DFT results

Formula & Space group & Theory & Theoretical energy band gap [eV] & expt. \\
\hline
orthorhombic BeCO$_3$ (beryllium carbonate) & Ama2, no. 40 & r2SCAN meta-GGA & 6.59 & - \\
tetragonal K$_2$MgSnO$_4$ & I-4, no. 82 & r2SCAN meta-GGA & 3.40 & - \\
CsGaSn2S6 & P1 & HSE06 hybrid DFT & 3.12 & - \\
PbO & Cmcm & HSE06 hybrid DFT & 2.70 & PbO (α, P4/nmm): band gap 1.96 eV (direct) \\
Sr3P2 & P-3m1 & DFT (PBE) & 1.40 & - \\
Rb2KYBr6 & P42/m & HSE06 hybrid DFT & 5.41 & - \\
monoclinic YBi$_2$O$_3$Cl$_3$ & P2$_1$/m, no. 11 & HSE06 hybrid DFT & 4.27 & - \\
KLuSe2 & R-3m & r2SCAN meta-GGA & 2.38 & - \\
SnVF8 & Cmmm & HSE06 hybrid DFT & 3.97 & - \\
rhombohedral Hf$_2$ZnAl$_3$ & R-3m, no. 166 & r2SCAN meta-GGA & 0.00 & - \\
tetragonal CaRh$_2$Ge$_2$ & I4/mmm, no. 139 & r2SCAN meta-GGA & 0.00 & - \\
monoclinic Na$_4$ReN$_3$ & Cc, no. 9 & r2SCAN meta-GGA & 2.91 & - \\
cubic Cs$_2$NaGaF$_6$ & Fm-3m, no. 225 & r2SCAN meta-GGA & 7.18 & - \\
orthorhombic Cs$_2$LiVO$_4$ & Cmc2$_1$, no. 36 & DD-r2SCANH with spin-orbit coupling & 7.52 & band gap 3.7 eV (orthorhombic Cmc21, powder, UV-vis-NIR diffuse reflectance) \\
rhombohedral YCuOSe & R-3m, no. 166 & an optimally tuned hybrid with spin-orbit coupling & 2.17 & YCuOSe (phase not stated): optical gap 2.58 eV (diffuse reflection) \\
orthorhombic CsY$_2$CuSe$_4$ & Cmcm, no. 63 & HSE06 hybrid DFT & 1.74 & - \\
HfZr2Ir3Sb3 & P3m1 & HSE06 hybrid DFT & 2.11 & - \\
rhombohedral LiYTe$_2$ & R-3m, no. 166 & HSE06 hybrid DFT & 1.59 & - \\
double perovskite SFRO & I4/m, no. 87 & r2SCAN meta-GGA & 0.00 & - \\
Rb2NbVH6 & P-3m1 & HSE06 hybrid DFT & 2.55 & - \\
tetragonal CsCuO & I4/mmm, no. 139 & DFT (PBE) & 1.06 & - \\
monoclinic RbRhF$_4$ & C2/c, no. 15 & HSE06 hybrid DFT & 3.01 & - \\
tetragonal OsTa$_3$Se$_2$ & P4mm, no. 99 & r2SCAN+rVV10 & 0.00 & - \\
monoclinic Ba$_5$Pb$_{11}$F$_{32}$ & Pm, no. 6 & PBE0 & 6.62 & - \\